DFT results

Calculations on a Ni atom occupying a Pd lattice site in LiPdAl₂ [Fm3̄m] (dopant: Ni, 25%) with r²SCAN yield a length of lattice vector a of 6.003 Å, a doped-site bond distance d_avg, averaged over the 8 nearest neighbours of 2.529 Å and a per-atom volume change ΔV/V0 of -2.731 %.
With PW91, we obtain for the (1 0 0) facet of AlB₂N₃ [I4̄m2] (t_film = 6.8 Å) an ionisation energy of 5.38 eV.
With GGA-PBEsol, we obtain for the (010) surface of Cd2SnO4 [Pbam] (14.9 Å film) an ionisation energy of 5.94 eV.
Calculations on As substituting for Te (site 3 of 4) in WTi3Te8 [P-6m2] (1 in 32) with rVV10 yield a substitution energy of 0.50 eV.
Calculations on the (0001) facet of Sc₂O₃ (scandium(III) oxide) [R3̄c] (t_film = 4.7 Å) with GGA-PBEsol yield an electron affinity of 1.48 eV.
Calculations on a neutral C interstitial in Pt4GeSi3 [Pm] (32-atom cell, from the pure elements) with GGA-PBE (remark: doubtful: it includes the strain energy of another functional's geometry) yield a defect formation energy of 3.60 eV.
With rev-vdW-DF2, we obtain for Ge substituting for B (site 1 of 2) in BN [P-6m2] (1 in 18) a calculated maximum bandgap in the neighbourhood of the Fermi energy of 2.226 eV and a calculated HOMO-LUMO gap of 0.592 eV. Experiment gives undoped BN (P-6m2) an optical gap of 6.04 eV (deep-UV cryogenic micro-photoluminescence of the exciton).
Calculations on a 2D form of 2H-tin(IV) sulfide [P3̄m1] (1 monolayer) with optB86b-vdW yield an electron effective mass of 0.39 m0.
Calculations on ReSTe [I-4m2] with HSEsol yield a calculated maximum bandgap in the neighbourhood of the Fermi energy of 0.565 eV and a calculated HOMO-LUMO gap of 0.565 eV.
Calculations on Au₃Ag₃Sn₂ [Amm2] with GGA-PBE yield an average DOS within approximately ±0.4 eV of the Fermi level of 0.310 states/eV per atom.
With RPBE, we obtain for a neutral Pt vacancy in LiMgPtSn [F4̄3m] (32-atom supercell) an average DOS within approximately ±0.4 eV of the Fermi level of 0.264 states/eV per atom.
Calculations on a 2D form of NbWS₄ [Cm] (1 monolayer) with rev-vdW-DF2 yield a work function of 6.11 eV.
Calculations on Sr₃MgSe₄ [Pm3̄m] with PET-OMAD-S (machine-learned potential) yield a volume per atom of 27.9 Å³/atom.
With GGA-PBEsol, we obtain for the (1 1 0) facet of chalcopyrite silver indium ditelluride (t_film = 9.3 Å) (remark: doubtful: it includes the strain energy of another functional's geometry) a surface energy σ of 0.30 J m⁻².
With GGA-PBEsol, we obtain for a (110) slab of AlP (aluminium phosphide) (≈12 Å thick, P → Sb substitution at the outermost P sites) an average DOS within approximately ±0.2 eV of the Fermi level of 0.086 states/eV per atom.
Calculations on a P atom occupying a Si lattice site (site 4 of 4) in ordered Si₀.₅Sn₀.₅ [P1] (1/16 substitution) with rVV10 (remark: doubtful) yield an average DOS within approximately ±0.4 eV of the Fermi level of 0.163 states/eV per atom.
With HSE06@PBE, we obtain for the (1 0 0) facet of SnSi₅ [I4̄m2] (slab thickness 7.9 Å, H-passivated) an ionisation energy of 4.83 eV.
Calculations on P substituting for Se (next to 3 Mo) in TaMoS2Se2 [P3m1] (1 in 8) with PBE+D3(BJ) yield an average DOS within approximately ±0.4 eV of the Fermi level of 0.472 states/eV per atom.
Calculations on MnHgSeTe [P3m1] with LDA (remark: not the ground state) yield a calculated bandgap of 0.00 eV.
Calculations on a neutral C vacancy (next to 3 Hf and 3 Mo) in Hf3MoC4 [R-3m] (32-atom cell) with GGA-PBEsol yield an average DOS within approximately ±0.4 eV of the Fermi level of 0.246 states/eV per atom.
With GGA-PBE, we obtain for the (100) surface of TaMo [Cmmm] (4.9 Å film) a ⟨dNN⟩ of 2.655 Å, a slab thickness between the outermost nuclei of 2.900 Å and a closest atom–atom distance of 2.640 Å.
Calculations on a sheet of Hf4SeS3Te4 [P3m1] (2 layers) with PBE+D3(BJ) yield a work function of 4.78 eV.
Calculations on the (1 0 0) facet of B₃As₂Sb [Imm2] (t_film = 3.5 Å) with revPBE yield an ionisation energy of 5.06 eV.
Calculations on the (11-20) surface of RuIr [R-3m] (4.1 Å film) with GGA-PBE yield a ⟨dNN⟩ of 2.539 Å, a slab thickness between the outermost nuclei of 2.500 Å and a closest atom–atom distance of 2.462 Å.